Simulation summary

Calculations on InGaO$_3$ [R32] ((0001)-plane biaxial strain: -2%) with PET-MAD-S 1.6 (machine-learned potential) yield a volume of 10.9 Å³/atom. Experiment gives unstrained InGaO3 (P63/mmc) a volume of 11.42 Å³/atom (diffraction). Calculations on PdFeZn$_2$ [P4/mmm] with PBE yield an energy of formation of -0.21 eV/atom. With PET-OMat-S (machine-learned potential), we obtain for NaPS$_3$ [C2/m] an energy of formation of -0.59 eV/atom. With PBE, we obtain for SnGe4Si7 [Cm] (remark: without LO-TO splitting) a top optical phonon of 469 cm-1.